| crystal | symmetry | case | functional | remark | result | expt. |
|---|---|---|---|---|---|---|
| rhombohedral Al₂NP (112̄0) | #166 | 6.3 Å thick layer | PBEsol | - | D(E) averaged from about 0.2 eV below to about 0.2 eV above E_F 0.143 states/eV per atom | - |
| hexagonal Ag₃Ca₃As₂P | #189 | - | RPBE | - | highest Gamma-point phonon wavenumber of the calculated cell 226.4 cm^-1 | - |
| MoSeTe | P63mc | - | PBE+D3(BJ) | - | lattice parameter along the a axis 3.380 Å; c 13.14 Å; volumetric mass density 7.725 g/cm^3; mean NN distance 2.593 Å; average spacing between adjacent layers 6.571 Å | - |
| Fe2Pt2NiPd | P1 | - | PBEsol | - | D(E) averaged from about 0.4 eV below to about 0.4 eV above E_F 0.941 states/eV per atom; spin polarisation of the electronic states near the Fermi level -48.97 %; maximum local spin moment 3.016 Bohr magnetons | - |
| monoclinic Cu₃Pt (010) | #12 | 5.4 Å thick layer | r²SCAN+rVV10 | doubtful: it includes the strain energy of another functional's geometry | E_surf 2.17 J/m² | - |
| orthorhombic GeSi₅ | #44 | - | PET-OMat-S (machine-learned potential) | - | mean atomic volume 20.9 Å³ per atom | - |
| rhombohedral GeSiCSn (112̄0) | #160 | 5.6 Å thick layer | PBEsol | - | vacuum work function 4.84 eV | - |
| altaite (lead telluride) | - | (001)-oriented surface, 9.7 Å thick layer | PBEsol | - | mean NN distance 3.128 Å; slab thickness between the outermost nuclei 6.362 Å; shortest interatomic distance d_min 3.075 Å | - |
| trigonal MoTiNb₂N₄ | #164 | tungsten on the titanium site, site fraction 1/4 | r²SCAN | doubtful: it includes the strain energy of another functional's geometry | substitution energy E_sub 2.33 eV | - |
| rhombohedral InGaSbBi | #160 | neutral antimony vacancy, 28-atom cell, chemical potentials of the pure elements | RPBE | - | formation energy 1.55 eV | - |
| trigonal AlBNP | #156 | neutral hydrogen interstitial, 36-atom host supercell | LDA | doubtful: the moment doesn't fit the electron count, so bands are partly filled on this k-mesh | net spin magnetisation per cell 0.514 Bohr magnetons; maximum local spin moment 0.019 Bohr magnetons | - |
| rock salt lutetium bismuthide (001) | - | 12.4 Å thick layer | PET-OMAD-S (machine-learned potential) | - | E_surf 0.25 J/m² | - |
| cubic ReSi (rhenium monosilicide) | #198 | (001)-oriented surface, 7.1 Å thick layer | PBE | - | vacuum work function 4.75 eV | - |
| FeSi-type ruthenium monosilicide | - | neutral silicon-on-ruthenium antisite, supercell of 32 atoms, under silicon-rich conditions | PBEsol | - | formation energy 0.52 eV | - |
| BiSbAsPO8 | Pm | - | PBEsol | - | E_form -1.64 eV/atom | - |
| Na4ZrCO6 | C2 | (100) surface, 14.0 Å film | PBE | - | E_surf 0.45 J/m² | - |
| tetragonal Ga₃CuLa | #107 | neutral lanthanum vacancy, 25-atom cell, chemical potentials of the pure elements | PET-OMAD-S (machine-learned potential) | - | formation energy 3.41 eV | - |
| monoclinic VBiP₂Br₂ | #6 | two-dimensional structure, 2 ML | r²SCAN | - | maximum local spin moment 0.840 Bohr magnetons | - |
| antifluorite magnesium stannide | #225 | neutral magnesium vacancy, 24-atom host supercell | PBE | - | mean outward relaxation of the nearest neighbours around the defect -0.028 Å; largest displacement magnitude among host-lattice atoms 0.059 Å | - |
| Cd2SeTe | P3m1 | - | r²SCAN | - | lattice parameter along the a axis 4.488 Å; c 7.344 Å; volumetric mass density 5.591 g/cm^3; mean NN distance 2.706 Å; shortest interatomic distance d_min 2.659 Å | - |
| W2MoSi6 | C222 | neutral Si vacancy (next to 1 Mo, 5 Si and 4 W), 36-atom cell, from the pure elements | LDA | doubtful: it includes the strain energy of another functional's geometry | formation energy 1.37 eV | - |
| Ta4SiC3 | Pm-3m | - | MACE-MPA-0 (machine-learned potential) | doubtful: the cell and its end members may not have kept one structure | mixing energy relative to TaC and TaSi in the Fm3̄m structure 306.2 meV atom⁻¹ | - |
| orthorhombic Ge₂N₂O (010) | #36 | 5.8 Å thick layer | PBE0@PBE | - | ionization potential 7.64 eV | - |
| tetragonal Ni₂B (dinickel boride) | #140 | (100)-oriented surface, 7.5 Å thick layer | MACE-MPA-0 (machine-learned potential) | - | E_surf 3.36 J/m² | - |
| wurtzite boron phosphide (101̄0) | - | 8.3 Å thick layer | PBEsol | - | E_surf 1.66 J/m² | - |
| rhombohedral CdCl₂ (cadmium chloride) | #166 | two-dimensional structure, 3 ML | r²SCAN+D3(BJ) | - | ionization potential 8.36 eV | - |
| tetragonal BiCuOTe (100) | #129 | 6.0 Å thick layer | r²SCAN | doubtful | D(E) averaged from about 0.2 eV below to about 0.2 eV above E_F 0.135 states/eV per atom | - |
| hexagonal HfSe₂ (hafnium diselenide) | #194 | two-dimensional structure, 1-layer | r²SCAN | - | CBM depth below vacuum 5.47 eV | - |
| beta-silicon nitride | #176 | - | LDA | doubtful: it includes the strain energy of another functional's geometry | E_form -1.46 eV/atom | formation enthalpy -828 kJ/mol (powder, 298.15 K, fluorine combustion calorimetry) |
| Sc2Pt3Si2 | - | (010) film, about 9 Å thick, with Zr for the outermost Sc | PBEsol | - | D(E) averaged from about 0.2 eV below to about 0.2 eV above E_F 0.371 states/eV per atom | - |
| CoNiF4 | Cmmm | - | CHGNet 0.3.0 (machine-learned potential) | - | G_VRH 22.37 GPa; VRH-averaged elastic modulus E 60.52 GPa; ν (Hill average) 0.353; longitudinal sound speed in the polycrystalline material 4.662 km s⁻¹; transverse wave speed c_T in a polycrystalline solid 2.224 km s⁻¹; Debye temperature from elastic wave velocities 326.7 K | - |
| trigonal Se | P3221 | neutral Cu interstitial, 27-atom cell | LDA | - | theoretical HOMO-LUMO gap 0.000 eV | - |